When In4Al2PAs5 (Cm) is calculated with PBE, the E_f is -0.33 eV per atom. We ran rev-vdW-DF2 on monoclinic Hf2ZrSe6 (C2/m, no. 12) (remark: doubtful: it includes the strain energy of another functional's geometry) and found that its E_f is -1.39 eV per atom. When Re2SiGe (P21) is calculated with PBE, the E_f is -0.05 eV per atom. We ran SevenNet-l3i5 (machine-learned potential) on monoclinic TaNbO5 (Cm, no. 8) and found that its E_f is -2.69 eV per atom. We ran PBEsol on WC-type VN and found that its E_f is -1.41 eV per atom. When VN (Fm-3m) is measured, the formation enthalpy is -52 kcal/mol (298 K). When monoclinic FeMoSi2 (P21, no. 4) is calculated with PET-OMat-S (machine-learned potential), the E_f is -0.34 eV per atom. We ran PW91 on rhombohedral ordered TiPtGe0.5Si0.5 (R3m, no. 160) (remark: doubtful: it includes the strain energy of another functional's geometry) and found that its E_f is -0.91 eV per atom. When orthorhombic Nb2CN (Pmmn, no. 59) is calculated with PET-OMAD-S (machine-learned potential), the E_f is -0.94 eV per atom. When monoclinic GeSi5 (P2/m, no. 10) is calculated with r2SCAN, the E_f is 0.01 eV per atom. When Pb2ZrTiO6 (Amm2) is calculated with LDA (remark: doubtful: it includes the strain energy of another functional's geometry), the E_f is -2.77 eV per atom. When Zn4TeSe3 (P-43m) is calculated with PBE, the E_f is -0.63 eV per atom. When thortveitite-type In2Si2O7 is calculated with SevenNet-l3i5+D3(BJ) (machine-learned potential), the E_f is -2.31 eV per atom. When tetragonal WTeMo2O12 (I4mm, no. 107) is calculated with RPBE (remark: doubtful: it includes the strain energy of another functional's geometry), the E_f is -1.51 eV per atom. We ran PBE on rammelsbergite (NiAs2) (Pnnm, no. 58) (remark: doubtful: it includes the strain energy of another functional's geometry) and found that its E_f is -0.25 eV per atom. When YScTaNbO8 (P2) is calculated with r2SCAN+rVV10 (remark: doubtful: it includes the strain energy of another functional's geometry), the E_f is -3.48 eV per atom. When PbCd2Zn3Se6 (Cm) is calculated with RPBE (remark: doubtful: it includes the strain energy of another functional's geometry), the E_f is -0.57 eV per atom. When TaPbSeS (P31m) is calculated with PBE (remark: doubtful: it includes the strain energy of another functional's geometry), the E_f is -0.75 eV per atom. We ran RPBE on a two-dimensional crystal of LaLuTe6 (remark: doubtful: it includes the strain energy of another functional's geometry) and found that its E_f is -0.92 eV per atom. When tetragonal TiSb2 (I4/mcm, no. 140) is calculated with r2SCAN (remark: doubtful: it includes the strain energy of another functional's geometry), the E_f is -0.41 eV per atom. We ran PBE+D3(BJ) on a two-dimensional crystal of orthorhombic CeTe3 (Cmcm, no. 63) (1 ML) and found that its E_f is -0.91 eV per atom. When rhombohedral ordered Mg0.5Zn0.5O (R-3m, no. 166) is calculated with PBE+D3(BJ) (remark: doubtful: it includes the strain energy of another functional's geometry), the E_f is -2.11 eV per atom. We ran LDA on RuVO3 (R3c) (remark: doubtful: it includes the strain energy of another functional's geometry) and found that its E_f is -1.94 eV per atom. When ferroelectric LiTaO3 (R3c, no. 161) is calculated with PBE, the E_f is -2.71 eV per atom. Experiment gives LiTaO3 (R3c) a formation enthalpy of -1416 kJ/mol (rhombohedral, powder, 298 K, oxide melt solution calorimetry with thermochemical cycle). We ran r2SCAN on HfZr2CN2 (P3m1) and found that its E_f is -1.74 eV per atom.